Computed values

Cu₂ScAlO₄ (P3̄m1) | SevenNet-0 (machine-learned potential) (remark: without LO-TO splitting) | highest-frequency Γ mode without LO–TO splitting: 733 cm^-1
ScSb₂S₄I (P4/mmm) | PET-MAD-S 1.6 (machine-learned potential) (remark: without LO-TO splitting) | highest-frequency Γ mode without LO–TO splitting: 280 cm^-1
InYAl₂N₄ (P4̄2m) | SevenNet-0 (machine-learned potential) (remark: without LO-TO splitting) | highest-frequency Γ mode without LO–TO splitting: 623 cm^-1
B2 ScRu (Pm3̄m) | GGA-PBEsol (remark: without LO-TO splitting) | highest-frequency Γ mode without LO–TO splitting: 224 cm^-1
In4Ga3P2As5 (R3m) | MACE-MPA-0 (machine-learned potential) (remark: without LO-TO splitting) | highest-frequency Γ mode without LO–TO splitting: 321 cm^-1
rock-salt ScP (Fm3̄m) | GGA-PBE (remark: without LO-TO splitting) | highest-frequency Γ mode without LO–TO splitting: 301 cm^-1
CsNO (Amm2) | LDA (remark: without LO-TO splitting) | highest-frequency Γ mode without LO–TO splitting: 1487 cm^-1
Ru3Rh (Pm-3m) | PET-MAD-S 1.6 (machine-learned potential) (remark: without LO-TO splitting) | highest-frequency Γ mode without LO–TO splitting: 173 cm^-1
TlGa₃AlP₅ (R3m) | PET-MAD-S 1.6 (machine-learned potential) (remark: without LO-TO splitting) | highest-frequency Γ mode without LO–TO splitting: 445 cm^-1
Pt₂Co₂GeSi₃ (Pm) | PET-OMat-S (machine-learned potential) (remark: without LO-TO splitting) | highest-frequency Γ mode without LO–TO splitting: 397 cm^-1
rock-salt CsBr | GGA-PBE (remark: without LO-TO splitting) | highest-frequency Γ mode without LO–TO splitting: 64 cm^-1; vs experiment: CsBr (Pm-3m): highest zone-centre phonon 76.39 cm⁻¹ (measured phonon dispersion)
Mg₂SiO₄ (P3̄m1), uniaxial [0001] strain of +2%, laterally clamped | rigid-ion Morse (force field) (remark: without LO-TO splitting) | highest-frequency Γ mode without LO–TO splitting: 879 cm^-1; vs experiment: unstrained Mg2SiO4 (Fd-3m): highest zone-centre phonon 834 cm⁻¹ (Raman)
wurtzite ZnO (P6₃mc), uniaxially strained by -1.5% along [112̄0] | Tersoff (force field) (remark: without LO-TO splitting) | highest-frequency Γ mode without LO–TO splitting: 678 cm^-1; vs experiment: ZnO (P63mc): highest zone-centre phonon 552 cm⁻¹ (the silent B1 mode, at 10 K, by inelastic neutron scattering, on a single crystal)
Ba₂Zn₃As₂O₂ (I4/mmm) | GGA-PBEsol (remark: without LO-TO splitting) | highest-frequency Γ mode without LO–TO splitting: 405 cm^-1
α-Al₂O₃, P = 10 GPa | rigid-ion Morse (force field) (remark: without LO-TO splitting) | highest-frequency Γ mode without LO–TO splitting: 963 cm^-1; vs experiment: Al2O3 (corundum, R-3c) at ambient pressure: highest zone-centre phonon 751 cm⁻¹ (ceramic, Raman backscattering)
AuSn₈Sb (C222) | PET-OMAD-S (machine-learned potential) (remark: without LO-TO splitting) | highest-frequency Γ mode without LO–TO splitting: 135 cm^-1
HfTi₂VO₈ (P2) | PET-OMat-S (machine-learned potential) (remark: without LO-TO splitting) | highest-frequency Γ mode without LO–TO splitting: 796 cm^-1
CsW₂N₆ (Fd3̄m) | PET-OMAD-S (machine-learned potential) (remark: without LO-TO splitting) | highest-frequency Γ mode without LO–TO splitting: 899 cm^-1
Sc₃YIn₂B₃N₉ (P31m) | SevenNet-0 (machine-learned potential) (remark: without LO-TO splitting) | highest-frequency Γ mode without LO–TO splitting: 1372 cm^-1
Mg3As2 (P-3m1), on the lattice of Mg3Sb2 | PET-OMAD-S (machine-learned potential) (remark: without LO-TO splitting) | highest-frequency Γ mode without LO–TO splitting: 225 cm^-1
TaBGe₂ (P3m1) | PET-OMat-S (machine-learned potential) (remark: without LO-TO splitting) | highest-frequency Γ mode without LO–TO splitting: 496 cm^-1
Cd₂SeTe (P3m1) | PBE+D3 (remark: without LO-TO splitting) | highest-frequency Γ mode without LO–TO splitting: 176 cm^-1
C₅Si (P3m1), +0.75% (0001) biaxial strain | GGA-PBEsol (remark: without LO-TO splitting) | highest-frequency Γ mode without LO–TO splitting: 1229 cm^-1
In₂GaNSb₂ (Imm2) | PET-OMat-S (machine-learned potential) (remark: doubtful: it relaxed to a cell whose proportions differ from the given one's by over 8%; without LO-TO splitting) | highest-frequency Γ mode without LO–TO splitting: 500 cm^-1
corderoite (Hg₃S₂Cl₂) | PET-OMAD-S (machine-learned potential) (remark: without LO-TO splitting) | highest-frequency Γ mode without LO–TO splitting: 316 cm^-1
Al₃Sb₂As (P3m1) | GGA-PBEsol (remark: without LO-TO splitting) | highest-frequency Γ mode without LO–TO splitting: 353 cm^-1
CaAl₂ (I4/mmm) | PET-OMAD-S (machine-learned potential) (remark: without LO-TO splitting) | highest-frequency Γ mode without LO–TO splitting: 254 cm^-1
CdTe2 (Pa-3) | MACE-MPA-0+D3(BJ) (machine-learned potential) (remark: without LO-TO splitting) | highest-frequency Γ mode without LO–TO splitting: 174 cm^-1
Be₂PI (P3m1), constrained to the Be₂AsI lattice | PBE+D3(BJ) (remark: without LO-TO splitting) | highest-frequency Γ mode without LO–TO splitting: 675 cm^-1
Zr2HfSiO8 (I-4m2) | MACE-MPA-0 (machine-learned potential) (remark: without LO-TO splitting) | highest-frequency Γ mode without LO–TO splitting: 905 cm^-1
hcp Tl | LDA (remark: without LO-TO splitting) | highest-frequency Γ mode without LO–TO splitting: 94 cm^-1
BaSb2 (Pa-3) | GGA-PBE (remark: without LO-TO splitting) | highest-frequency Γ mode without LO–TO splitting: 199 cm^-1